Computed values

* rhombohedral In3Ga2N5 in R3m, neutral missing indium atom (site 1 of 3), 30-atom cell, from the pure elements: HSE06 hybrid DFT (remark: doubtful: it includes the strain energy of another functional's geometry) ΔE_f 6.24 eV
* AgCrTiS4 in P2/m, neutral Cr interstitial, 28-atom cell: r²SCAN+rVV10 (remark: doubtful: the moment doesn't fit the electron count, so bands are partly filled on this k-mesh) total magnetization of the cell 16.27 μ_B, largest local magnetic moment (spin contribution) 3.764 μ_B
* MnPdO4, chlorine incorporated on the oxygen sublattice (next to 2 Mn and 1 Pd) in a sheet, 1 in 24: DFT (PBEsol) (remark: not the ground state; doubtful) electron affinity χ 6.49 eV
* monoclinic Cd2Zn3S2Se3 in Cm, neutral missing zinc atom (next to 3 S and 1 Se), 30-atom cell: DFT-LDA (remark: doubtful: the moment doesn't fit the electron count, so bands are partly filled on this k-mesh) total magnetization of the cell 0.552 μ_B, largest local magnetic moment (spin contribution) 0.120 μ_B
* Pb2SnS3 in Pmmn, (110) surface, 11.7 Å film: HSEsol calculated E_g (direct) 1.353 eV
* Nb10Sn7 in P-31m: r2SCAN meta-GGA cell parameter a 8.256 angstrom, unit cell dimension c 5.654 angstrom
* orthorhombic Cu3PS2Se2 in Pmn21, iodine incorporated on the selenium sublattice (site 1 of 2), 1 in 8: r2SCAN meta-GGA cell parameter a 7.392 angstrom, b lattice parameter 6.660 angstrom, unit cell dimension c 6.249 angstrom, ⟨d⟩ from the doped site to its 4 NNs 2.685 angstrom, per-atom volume change ΔV/V_0 2.808 %
* Ag4SiO4 in P42/n: r2SCAN meta-GGA calculated energy gap 0.97 eV
* Heusler MnCo2Ge: r2SCAN meta-GGA density of states within about 0.4 eV of the Fermi energy 0.373 states/eV per atom, spin polarization around the Fermi energy 57.75 %, largest local magnetic moment (spin contribution) 3.257 μ_B; vs lab value: ordered moment = 3.25 μB (for Mn, XMCD)
* orthorhombic strontium titanate in Imma, nitrogen incorporated on the oxygen sublattice (5-fold site), 16.7% N: r²SCAN0 (remark: doubtful) total magnetization of the cell 1 μ_B
* TaNi2Al5 in I4/mmm, (100) surface, 7.9 Å film: SG4 WF 4.38 eV
* orthorhombic Pb2Sn2Se3Te in Pmmm, gallium incorporated on the tin sublattice, 1 in 8: DFT-LDA (remark: doubtful: it includes the strain energy of another functional's geometry) substitution energy E_sub 0.46 eV
* monoclinic PbBiO2F in P21/m, (010) slab, 7.7 Å film: HISS ionisation energy 5.97 eV
* ScTiSnN in P63mc: DFT (PBEsol) lowest optical phonon frequency at Γ (imaginary shown as negative) 66.68 cm⁻¹
* hexagonal Zr2V3Pt in P63/mmc, (10-10) slab, 8.8 Å film: MACE-MPA-0 (machine-learned potential) surface energy σ 1.92 J/m^2
* orthorhombic Ga2STe2 in Imm2, (100) slab, 12.3 Å film: HSE06 hybrid DFT ionisation energy 6.06 eV
* trigonal La6In2Al in P31m, neutral missing indium atom, 27-atom cell, from the pure elements: AM05 (remark: doubtful: it includes the strain energy of another functional's geometry) ΔE_f 1.80 eV
* PbSnO3 in I4/mcm: rSCAN E_form -1.67 eV per atom
* triclinic Cs4Au2Cu2TeSe2S in P1: PET-OMAD-S (machine-learned potential) volume per atom 37.3 Å³ per atom
* rhombohedral Na2TiTeO6 in R3: r2SCAN meta-GGA calculated largest gap near E_F 3.226 eV, calculated HOMO-LUMO gap 3.226 eV
* C15 ScNi2, zinc incorporated on the nickel sublattice, 6.25% Zn: HSE06 hybrid DFT density of states within about 0.4 eV of the Fermi energy 0.505 states/eV per atom
* delta-dinickel silicide: r2SCAN meta-GGA density of states within about 0.4 eV of the Fermi energy 0.395 states/eV per atom
* monoclinic TaMoSe4 in C2/m: rev-vdW-DF2 E_form -0.74 eV per atom
* tetragonal IrCoGa2 in P4/mmm, (110) slab, 4.2 Å film: r2SCAN meta-GGA surface energy σ 1.48 J/m^2